Calculations on a neutral Al antisite on the Y site (Al_Y) in YRu3AlSi (yttrium ruthenium aluminum silicide) (space group P-6m2) (relative to the pure elements, supercell of 36 atoms) with PBE (remark: doubtful: it includes the strain energy of another functional's geometry) yield a formation energy of 2.86 eV.
With PBEsol, we obtain for the (11-20) surface plane of MnCoSn intermetallic (space group P63/mmc) (film thickness 8.6 Å) a mean distance to the nearest neighbour of 2.518 Å, a distance between the film's outermost nuclei of 7.509 Å and a shortest distance between two atoms of 2.495 Å.
With PBEsol, we obtain for ThCo2Si2 (thorium cobalt silicide) (space group I4/mmm) a lattice constant a of 3.988 Å, a lattice constant c of 9.581 Å, a density of 8.850 g/cm³, a mean distance to the nearest neighbour of 2.447 Å and a shortest distance between two atoms of 2.284 Å. When ThCo2Si2 (I4/mmm) is measured, a = 4.015, c = 9.76 Å (diffraction).
With HSE06, we obtain for a (10-10)-oriented In6PN5 surface (space group P31m) (film thickness 10.9 Å) an electron affinity of 4.26 eV.
Calculations on a two-dimensional structure of 3R-niobium disulfide (space group R3m) (2-layer stack) with PBEsol yield a work function of 6.26 eV.
Calculations on the (100) surface plane of LaAuSb2 (lanthanum gold antimonide) (space group P4/nmm) (film thickness 6.6 Å) with PBEsol (remark: doubtful: it includes the strain energy of another functional's geometry) yield a surface energy of 1.00 J/m2.
With WC, we obtain for Ca2HfZrS6 (space group R3) a formation energy of -1.77 eV/atom.
With vdW-DF, we obtain for the (100) surface plane of IrCoSi2 (iridium cobalt silicide) (space group P21) (film thickness 4.6 Å) an electron affinity of 4.64 eV.
With r²SCAN, we obtain for PdPtTe2Se2 (space group Pm) a density of states within about 0.4 eV of the Fermi level of 0.359 states/eV per atom.
With RPBE, we obtain for a neutral Al vacancy (V_Al) (site 2 of 2) in ordered In0.25Al0.75P (space group I-42m) (relative to the pure elements, supercell of 32 atoms) (remark: doubtful: it includes the strain energy of another functional's geometry) a formation energy of 4.73 eV.
Calculations on Al substituting for Cu in CuS (space group P42/mmc) (1 in 16) with r2SCAN+rVV10 (remark: doubtful: it includes the strain energy of another functional's geometry) yield a substitution energy of -1.07 eV.
Calculations on β-tin nitride with SevenNet-l3i5 (machine-learned potential) yield an elastic constant C44 of 31.48 GPa.
Calculations on a (001)-oriented ordered PtGe0.5Si0.5 surface (space group P21/c) (film thickness 11.0 Å) with r2SCAN+rVV10 yield a density of states within about 0.2 eV of the Fermi level of 0.325 states/eV per atom.
Calculations on Mg replacing Ti (Mg_Ti) (site 5 of 5) in TaTi7Si8 (tantalum titanium silicide) (space group Pmmm) (sublattice concentration 1/14) with PBEsol yield a density of states within about 0.4 eV of the Fermi level of 0.586 states/eV per atom.
Calculations on alpha-lithium aluminate with PBEsol yield a theoretical smallest direct gap of 6.469 eV.
With PBE+D3(BJ), we obtain for a two-dimensional structure of Bi2Te2Se (space group R-3m) (1 layer thick) an ionization energy of 5.36 eV.
With PBE+D3(BJ), we obtain for the (100) surface plane of AgCuIn4 intermetallic (space group I422) (film thickness 10.3 Å) a work function of 3.84 eV.
Calculations on a two-dimensional structure of Ni2PClBr2 (space group Pmm2) (1 layer thick) with PBE+D3(BJ) yield a mean distance to the nearest neighbour of 2.343 Å, a height between the outermost atoms of 5.298 Å, a lattice constant a of 3.466 Å and a lattice constant b of 4.663 Å.
With r2SCAN0, we obtain for Br replacing Se (Br_Se) in ordered GaSe0.25S0.75 (space group P3m1) (-2.4% (0001) epitaxial strain, dopant fraction 1/4) a theoretical widest gap near the Fermi level of 1.498 eV and a theoretical gap between filled and empty levels of 0.000 eV.
With r²SCAN, we obtain for Sr2HfSnO6 (strontium hafnium tin oxide) (space group I4/m) a formation energy of -3.08 eV/atom.
Calculations on Ta3W3C5 (tantalum tungsten carbide) (space group Cm) with PET-OMAD-S (machine-learned potential) yield a shear modulus (Hill average) of 173.4 GPa, a Young's modulus (Hill average) of 442.0 GPa, a highest zone-centre vibration of the computed cell of 743.3 cm⁻¹, a Poisson's ratio (Hill average) of 0.274, a longitudinal speed of sound in a polycrystal of 5.979 km/s and a transverse speed of sound in a polycrystal of 3.334 km/s.
Calculations on a neutral S vacancy (V_S) (site 1 of 2) in ordered SnS1.5Te0.5 (space group Ima2) (relative to the pure elements, supercell of 24 atoms) with LAK (remark: doubtful: it includes the strain energy of another functional's geometry) yield a formation energy of 1.41 eV.
With PBEsol, we obtain for a (110)-oriented c-silicon surface (slab thickness 17.4 Å, H-passivated) an electron affinity of 3.86 eV.
Calculations on a neutral Si antisite on the Co site (Si_Co) (site 2 of 2) in Co3NiSi8 (cobalt nickel silicide) (space group Cmmm) (24 atoms per supercell) with LDA yield a density of states within about 0.4 eV of the Fermi level of 0.249 states/eV per atom.